PET-MAD-S 1.6 (machine-learned potential) run on Ca4N2BrI (space group R-3m) (remark: without LO-TO splitting) finished: ω_max(Γ) = 493 cm-1
r²SCAN run on Pt2CdZnMg2O8 (space group Imm2), uniaxially strained by -0.5% along [010] finished: lattice parameter a = 6.020 Å, b-axis lattice constant = 6.197 Å, lattice constant c = 8.691 Å, crystallographic density D_x = 7.628 g/cm³, mean nearest-neighbour distance = 2.009 Å, smallest first-neighbour distance of magnesium = 2.025 Å
r²SCAN run on SnSi2 (space group I4_1/amd), (110)-plane biaxial strain: -0.8% finished: average volume per atom = 24.4 Å³/atom
r²SCAN run on SnZn2SiSbP3 (space group P1) finished: average volume per atom = 22.6 Å³/atom
PET-OMat-S+D3(BJ) (machine-learned potential) run on CdGePAs (space group I2_12_12_1) finished: formation energy from the elements = -0.04 eV/atom
HSE06 run on GeSi6C (space group R3m), under an applied pressure of 5 GPa finished: mean density of states in a window of roughly ±0.2 eV centred on E_F = 0.019 states/eV per atom
r²SCAN run on Zn2BeSTe2 (space group P6_3mc), (11-20)-plane biaxial strain: -3% finished: lowest zone-center optical phonon frequency (negative if imaginary) = 27.76 cm-1
PET-OMat-S (machine-learned potential) run on CaBa2Cl6 (space group P-62m) finished: formation energy from the elements = -2.64 eV/atom
PBEsol+SOC run on IrKS2 (space group R3m), [0001] axis strained by +3%, remaining dimensions unchanged finished: lowest zone-center optical phonon frequency (negative if imaginary) = 92.99 cm-1
SevenNet-0+D3(BJ) (machine-learned potential) run on 3R-MoS2, uniaxially strained by +3% along [11-20] (remark: without LO-TO splitting) finished: ω_max(Γ) = 420 cm-1 [experiment: unstrained MoS2 (P63/mmc): highest zone-centre phonon = 470 cm⁻¹ (300 K, infrared reflectivity)]
PBEsol run on ordered Ba0.5Ca0.5Se3 (space group Amm2) finished: highest Γ-point phonon frequency of the simulation cell = 271.9 cm-1
PBEsol run on Fe3CaSr2Si6 (space group C2/m) finished: crystallographic density D_x = 4.296 g/cm³, mean nearest-neighbour distance = 2.507 Å, lattice parameter a = 6.731 Å, b-axis lattice constant = 11.66 Å, lattice constant c = 5.877 Å, β (conventional cell) = 112.4 deg
HSE06 run on Pb2BeS3 (space group Immm) finished: mean density of states in a window of roughly ±0.2 eV centred on E_F = 0.047 states/eV per atom
r²SCAN run on PtPdBr6 (space group R-3) finished: average volume per atom = 25.7 Å³/atom
rVV10 run on Sc2Co3Ga (space group R-3m) finished: average volume per atom = 14.3 Å³/atom
rVV10 run on LiSe8 (space group C2/m) finished: mean density of states in a window of roughly ±0.2 eV centred on E_F = 0.292 states/eV per atom